PET-OMat-S (machine-learned potential) run on HfTi2NiSi4 (hafnium titanium nickel silicide) (space group #6), ε_biax = -1% in the (010) plane finished: energy relative to the unstrained structure = 2.050 meV/atom, mean in-plane stress (negative in compression) = -2.322 GPa
r²SCAN run on Rb2KMnF6 (space group I4/mmm) finished: total magnetic moment per atom = 0.40 Bohr magnetons per atom
B3LYP run on ZnSnS2 (zinc tin sulfide) (space group #187) finished: calculated bandgap energy = 1.42 eV
r²SCAN run on TiNbCuAl5 intermetallic (space group #123), ε_biax = -1% in the (001) plane finished: out-of-plane strain normal to (001) = 0.586 %
CHGNet 0.3.0 (machine-learned potential) run on PtCoB2 (platinum cobalt boride) (space group #119), ε_biax = +1% in the (001) plane finished: atomic volume = 9.5 Å³ per atom
PBEsol run on MnNF (space group #31), -2% axial strain in the [001] direction finished: distance from F to its farthest first-shell neighbor = 2.177 Å, average Poisson strain = 0.427 %
MACE-MPA-0 (machine-learned potential) run on GaInO3 (gallium indium oxide) (space group #194) finished: formation enthalpy = -1.88 eV atom⁻¹
AM05 run on FeSi (iron silicide) (space group #216) (remark: doubtful: it includes the strain energy of another functional's geometry) finished: relative energy vs. the P213 polymorph = 1532 meV/atom
LDA run on ZrSiC2 (space group #156) (remark: doubtful: it includes the strain energy of another functional's geometry) finished: formation enthalpy = -0.02 eV atom⁻¹
r²SCAN run on ZnSnCu2O4 (zinc tin copper oxide) (space group #107) (remark: doubtful: it includes the strain energy of another functional's geometry) finished: formation enthalpy = -0.93 eV atom⁻¹
PET-MAD-S 1.6 (machine-learned potential) run on HfSiC2 (space group Cm) finished: softest optical mode frequency at q = 0 (negative if unstable) = 32.98 1/cm
PBE0@PBE run on ordered GaTe0.5Se0.5 (space group #187) finished: calculated bandgap energy = 1.35 eV; vs expt.: GaTe0.5Se0.5 (alloy, monoclinic, C2/m): band gap 1.8 eV (nanostructure, photoluminescence)